Calculated properties

monoclinic Cu₂GeS₃ (No. 9) / GW (G₀W₀@HSE06) / theoretical bandgap energy 0.93 eV; vs experiment: band gap = 1.59 eV (exciton photoluminescence)
ZnBaOTe (No. 186) / GW (G₀W₀@r²SCAN) / theoretical bandgap energy 3.35 eV
K4SeS5 (Cm) / DD-RSH-CAM / theoretical bandgap energy 3.14 eV
Ti₃TaC₂Si₂ (No. 25) / HISS / theoretical bandgap energy 0.00 eV
TiAl3-type Pt₃V, +1.5% uniaxial deformation along [110] / WC / theoretical bandgap energy 0.00 eV
W₂VNbZr₂ (No. 12) / BEEF-vdW / theoretical bandgap energy 0.00 eV
BiInS₂ (No. 160) / GGA-PBEsol / theoretical bandgap energy 0.42 eV
VTi₃Zr₂O₂ (No. 44), -1.2% uniaxial deformation along [010] / r²SCAN+D3(BJ)+SOC / theoretical bandgap energy 0.00 eV
GaIn₃YN₅ (No. 160), constrained to the ScIn₃GaN₅ lattice / HSE / theoretical bandgap energy 1.41 eV
Sr2MgP2 (Cmc21) / r²SCAN+D3(BJ) / theoretical bandgap energy 1.63 eV
In₂ZnS₂Se₂ (No. 1) / HSE / theoretical bandgap energy 2.17 eV
In₄ZnCdO₈ (No. 160) / HSE / theoretical bandgap energy 2.11 eV